{"formula": "tetragonal PbSiO4(310)", "sg": "I4_1/amd", "xc": "r2SCAN+rVV10", "surface formation energy [J/m2]": 1.10}
{"formula": "orthorhombic CuBa2Si(001)", "sg": "Pmmn", "xc": "r2SCAN", "surface formation energy [J/m2]": 0.39}
{"formula": "α-HfNBr", "xc": "r2SCAN+rVV10", "formation energy per atom [eV atom⁻¹]": -1.93}
{"formula": "12R-PbI2", "sg": "R-3m", "xc": "HSE06+D3", "magnetization M [Bohr magnetons per atom]": 0.00}
{"formula": "solid solution of 20 mol% GaAs in GaSb, Zn-doped at a level of 10^19.18 cm⁻³, grown under hydrogen (10^−1 bar, 550 °C, anion share 0.5) and thermally annealed at 450 °C", "xc": "VASP (PBEsol)", "log10 of the p-type carrier density in 1/cm³": 19.20, "log₁₀ of the concentration of compensating charges in cm⁻³": 12.6, "thermodynamic supersaturation [eV]": -0.615}
{"formula": "OV⁰ defect in cubic SiC at a strain of (+0.8, −1.2, 0)%", "xc": "ΔSCF r2SCAN with Berry-phase dipoles", "Δμ_z [D]": -0.493}
{"formula": "Pt2Si", "sg": "Pnma", "xc": "r2SCAN", "cell volume per atom [Å3/atom]": 14.7, "expt.": "Pt2Si (I4/mmm): volume = 15.49 Å³/atom (diffraction)"}
{"formula": "iridium with successive overlayers of Co3, Cu1 and Ag1 (strain +0.5%)", "xc": "Quantum ESPRESSO (ultrasoft)", "Φ [eV]": 4.62, "cap work of separation [J/m2]": 3.81}
{"formula": "LaIrSb", "sg": "Pnma", "case": "compare: mixture", "xc": "RPBE against the same mixture", "RPBE energy relative to the mixture of competing phases [meV atom⁻¹]": 26}
{"formula": "Hf on nitride planes Al·Al·Ga·Al·Al·Ga·Al·Al·Ga·Al·Al on GaN at −1% strain, In in channel plane 2", "xc": "Our DFT code (PBE)", "remark": "planes in order from the GaN", "sheet carrier density [10¹²/cm²]": 17.6, "mean energy barrier height [eV]": 1.23, "minimum nitride-plane buckling [Å]": 0.59, "depth of the 2DEG in the channel [Å]": 3.75, "energy difference between subbands [eV]": 0.917}
{"formula": "fluorite-type PbO2", "xc": "PBE", "formation energy per atom [eV atom⁻¹]": -0.68, "expt.": "PbO2 (P42/mnm): formation enthalpy = -66.1 kcal/mol (298 K)"}
{"formula": "a hole in corundum Al2O3", "xc": "VASP (tuned hybrid, single points)", "self-trapping energy [eV]": 0.780, "migration barrier [eV]": 0.298, "vertical (optical) detrapping energy [eV]": 2.79}